According to PBE, La2O2(SO4) [C2/c] has a longitudinal velocity of sound of 5.27 km/s, a S-wave velocity V_S of 2.61 km/s and a Θ_D of 359 K. Measurements on it find a Debye temperature of 360 K (powder, calorimetric, common value for Y, La, Eu compounds, ±50 K).
At the vdW-DF3-opt2 level, NaBrO3 [P213] shows a longitudinal velocity of sound of 4.17 km/s, a S-wave velocity V_S of 2.40 km/s and a Θ_D of 323 K. When it is measured, the longitudinal speed of sound is 3.945 km/s (cubic, single crystal, 300 K, Hill average of single-crystal constants, adiabatic, ultrasonic pulse), the transverse speed of sound is 2.236 km/s (cubic, single crystal, 300 K, Hill average of single-crystal constants, adiabatic, ultrasonic pulse) and the Debye temperature is 300 K (300 K, from elastic constants, Hill average from single-crystal elastic constants, ultrasonic pulse).
According to AM05, rocksalt EuS has a longitudinal velocity of sound of 4.24 km/s, a S-wave velocity V_S of 2.59 km/s and a Θ_D of 291 K. Experimentally, it has a Debye temperature of 276 K (NaCl type, from elastic constants).
At the rev-vdW-DF2 level, rocksalt VN shows a longitudinal velocity of sound of 9.34 km/s, a S-wave velocity V_S of 5.10 km/s and a Θ_D of 819 K. In experiments on VN (Fm-3m), the Debye temperature is 420 K (B1, calorimetric, computed per mole of metal atoms only, low-temperature specific heat).
At the LDA level, 3C-SiC shows a longitudinal velocity of sound of 12.2 km/s, a S-wave velocity V_S of 7.68 km/s and a Θ_D of 1150 K. Experiment gives it a longitudinal speed of sound of 11.2 km/s (cubic) and a Debye temperature of 1200 K (3C). Experiment gives SiC (phase not stated) a transverse speed of sound of 7750 m/s (ceramic, ultrasonic pulse-echo).
At the vdW-DF-cx level, Yb [Fm-3m] shows a longitudinal velocity of sound of 2.79 km/s, a S-wave velocity V_S of 1.11 km/s and a Θ_D of 105 K. As measured, Yb (fcc, Fm-3m) has a longitudinal speed of sound of 1820 m/s, or 1.82 km/s. As measured, Yb (phase not stated) has a Debye temperature of 118 K (low-temperature value).
At the r2SCAN+U+rVV10 level, Cs2CuCl4 [Pnma] shows a longitudinal velocity of sound of 2.68 km/s, a S-wave velocity V_S of 1.34 km/s and a Θ_D of 140 K.
At the r2SCAN level, hcp Zn [P63/mmc] shows a longitudinal velocity of sound of 4.18 km/s, a S-wave velocity V_S of 2.39 km/s and a Θ_D of 308 K. Measurements on it find a longitudinal speed of sound of 4.21 km/s (polycrystal, 295 K), a transverse speed of sound of 2.44 km/s (polycrystal, 295 K) and a Debye temperature of 308 K (calorimetric, from low-temperature heat capacity).